black phosphorus (P) (Cmce): calculated and measured properties

Young's modulus
- measured: 46 GPa (black phosphorus, suspended few-layer flakes 4-30 nm thick, in high vacuum, AFM nanoindentation)
- calculated, r²SCAN: 44 GPa

Bulk modulus
- measured: 29.8 GPa (A17 orthorhombic, 300 K, high-pressure powder XRD in diamond anvil cell)
- measured: 30.4 GPa (black, 298 K, isothermal)
- calculated, r²SCAN: 29 GPa

Cohesive energy
- measured: 3.43 eV per atom (black phosphorus)
- calculated, r²SCAN: 3.39 eV/atom
- calculated, GGA-PBE: 3.48 eV/atom